Calculated properties

SrPbTi2O6 (P4/mmm), +1% biaxial strain in the (001) plane
functional: DFT-r2SCAN
strain normal to the (001) plane: -0.690 %

scheelite lanthanum niobate
functional: PET-MAD-S 1.6+D3(BJ) (machine-learned potential)
volume: 14.0 Å³ per atom
observed: LaNbO4 (C2/c): volume 13.95 Å³/atom (diffraction)